Calculated properties

* LiBeAs [P4/nmm]: PBE length of lattice vector a 3.747 Å, lattice parameter c 6.202 Å, D_calc 3.466 g/cc, mean NN distance 2.444 Å [lab value: a = 3.749, c = 6.219 Å (ZrSiS type, single crystal, X-ray diffraction), density 3.41 g/cm³ (ZrSiS type, single crystal)]
* Sn2HfTiO6 [I4mm], at 12 GPa: PBEsol length of lattice vector a 5.492 Å, lattice parameter c 8.089 Å, D_calc 7.620 g/cc, mean NN distance 1.991 Å, minimum first-shell distance around O 1.798 Å, longest center-to-vertex distance in the O coordination polyhedron 2.033 Å
* SrPbHf2O6 [Pmm2], -3% biaxial strain in the (001) plane: PBE length of lattice vector a 4.016 Å, b-axis length 8.051 Å, lattice parameter c 4.368 Å, D_calc 8.791 g/cc, mean NN distance 2.124 Å, minimum first-shell distance around Sr 2.640 Å
* TaVCSi [R3m], at 15 GPa: PBE length of lattice vector a 2.961 Å, lattice parameter c 19.14 Å, D_calc 9.322 g/cc, mean NN distance 2.180 Å, minimum first-shell distance around Si 2.590 Å, longest center-to-vertex distance in the Si coordination polyhedron 2.961 Å
* Li2SrNb2O7 [I4/mmm], +1% biaxial strain in the (001) plane: PBEsol length of lattice vector a 3.988 Å, lattice parameter c 17.75 Å, D_calc 4.697 g/cc, mean NN distance 2.033 Å, minimum first-shell distance around Sr 2.744 Å, longest center-to-vertex distance in the Sr coordination polyhedron 2.820 Å [lab value: unstrained Li2SrNb2O7 (I4/mmm): a = 3.958, c = 18.011 Å (diffraction)]
* NbSSe [P-6m2], -3% uniaxial strain along [0001]: PBE+D3(BJ) length of lattice vector a 3.368 Å, lattice parameter c 22.98 Å, D_calc 5.999 g/cc, mean NN distance 2.514 Å, minimum first-shell distance around Nb 2.459 Å, longest center-to-vertex distance in the Nb coordination polyhedron 2.590 Å
* Pb3ZrTi2O9 [P4mm]: PBEsol length of lattice vector a 3.953 Å, lattice parameter c 12.60 Å, D_calc 8.036 g/cc, mean NN distance 2.044 Å, minimum first-shell distance around Zr 1.972 Å, longest center-to-vertex distance in the Zr coordination polyhedron 2.042 Å
* Mo3C2P [R32], -1% biaxial strain in the (0001) plane: PBE length of lattice vector a 5.226 Å, lattice parameter c 8.897 Å, D_calc 8.116 g/cc, mean NN distance 2.244 Å, minimum first-shell distance around P 2.325 Å, longest center-to-vertex distance in the P coordination polyhedron 2.325 Å
* HgZnS2 [P63mc], at 4.5 GPa: r2SCAN length of lattice vector a 3.880 Å, lattice parameter c 26.16 Å, D_calc 6.427 g/cc, mean NN distance 2.340 Å, minimum first-shell distance around S 2.272 Å, longest center-to-vertex distance in the S coordination polyhedron 2.504 Å
* InGa5Sc2N8 [P-42m], +1% uniaxial strain along [001]: PBEsol length of lattice vector a 4.609 Å, lattice parameter c 9.458 Å, D_calc 5.500 g/cc, mean NN distance 1.990 Å, minimum first-shell distance around Ga 1.963 Å, longest center-to-vertex distance in the Ga coordination polyhedron 1.970 Å
* Pb2HfTiO6 [P4/mmm]: PBE length of lattice vector a 4.093 Å, lattice parameter c 8.086 Å, D_calc 9.030 g/cc, mean NN distance 2.163 Å, minimum pair distance r_min around Pb sites 2.803 Å
* PbSi2Ge3 [P3m1], +2.25% biaxial strain in the (0001) plane: PBE length of lattice vector a 4.219 Å, lattice parameter c 10.21 Å, D_calc 5.077 g/cc, mean NN distance 2.492 Å, minimum first-shell distance around Si 2.419 Å, longest center-to-vertex distance in the Si coordination polyhedron 2.544 Å
* Rb2LiOs2O6 [R-3]: PBE length of lattice vector a 5.482 Å, lattice parameter c 19.20 Å, D_calc 6.521 g/cc, mean NN distance 2.181 Å
* Li2LuIn [Fm-3m]: PBE length of lattice vector a 6.773 Å, D_calc 6.490 g/cc, mean NN distance 2.933 Å
* SrInVO4 [I4mm]: r2SCAN (remark: doubtful: the cells may be in different spin or electronic states, so their differences needn't come from the stated change) length of lattice vector a 3.802 Å, lattice parameter c 12.73 Å, D_calc 5.727 g/cc, mean NN distance 2.085 Å, minimum first-shell distance around In 2.524 Å, longest center-to-vertex distance in the In coordination polyhedron 2.720 Å
* Cd3Ta [I4/mmm], at 8 GPa: PBE length of lattice vector a 4.186 Å, lattice parameter c 8.583 Å, D_calc 11.44 g/cc, mean NN distance 2.960 Å
* NbZrO4 [P-4m2], +2.4% biaxial strain in the (001) plane: PBEsol length of lattice vector a 3.644 Å, lattice parameter c 5.004 Å, D_calc 6.201 g/cc, mean NN distance 2.082 Å, minimum first-shell distance around Zr 2.098 Å, longest center-to-vertex distance in the Zr coordination polyhedron 2.098 Å
* ordered InSe0.5S0.5, free-standing 2D crystal: PBEsol length of lattice vector a 3.921 Å, b-axis length 20.35 Å, mean NN distance 2.559 Å, vertical distance between the top and bottom atoms 5.436 Å, minimum first-shell distance around Se 2.627 Å, longest center-to-vertex distance in the Se coordination polyhedron 2.642 Å
* Sn3GeO4, sheet: PBE length of lattice vector a 5.358 Å, mean NN distance 2.165 Å, vertical distance between the top and bottom atoms 2.410 Å
* Y3SiN4Br [P-43m]: PBE length of lattice vector a 5.246 Å, D_calc 4.953 g/cc, mean NN distance 2.126 Å, minimum first-shell distance around Br 2.623 Å, longest center-to-vertex distance in the Br coordination polyhedron 2.715 Å
* Hf3N2O3 [Cmcm], -0.75% uniaxial strain along [100]: PBEsol length of lattice vector a 3.992 Å, b-axis length 10.51 Å, lattice parameter c 10.51 Å, D_calc 9.208 g/cc, mean NN distance 2.080 Å, minimum first-shell distance around O 2.062 Å
* osmium [P63/mmc], at 2 GPa: PBE length of lattice vector a 2.749 Å, lattice parameter c 4.340 Å, D_calc 22.24 g/cc, mean NN distance 2.689 Å, minimum first-shell distance around Os 2.689 Å, longest center-to-vertex distance in the Os coordination polyhedron 2.749 Å [lab value: Os (hcp, P63/mmc) at ambient pressure: a = 2.735, c = 4.319 Å (298 K), density 22.4 g/cm³ (298 K)]
* In3Cu5O4 [C2], +1.5% biaxial strain in the (100) plane: PBE length of lattice vector a 6.156 Å, b-axis length 7.509 Å, lattice parameter c 9.356 Å, D_calc 5.623 g/cc, mean NN distance 1.986 Å, minimum first-shell distance around Cu 1.840 Å
* WReP4 [Cm]: PBE length of lattice vector a 11.15 Å, b-axis length 3.145 Å, lattice parameter c 5.036 Å, D_calc 9.291 g/cc, mean NN distance 2.274 Å, cell angle beta (conventional cell) 90.69 degrees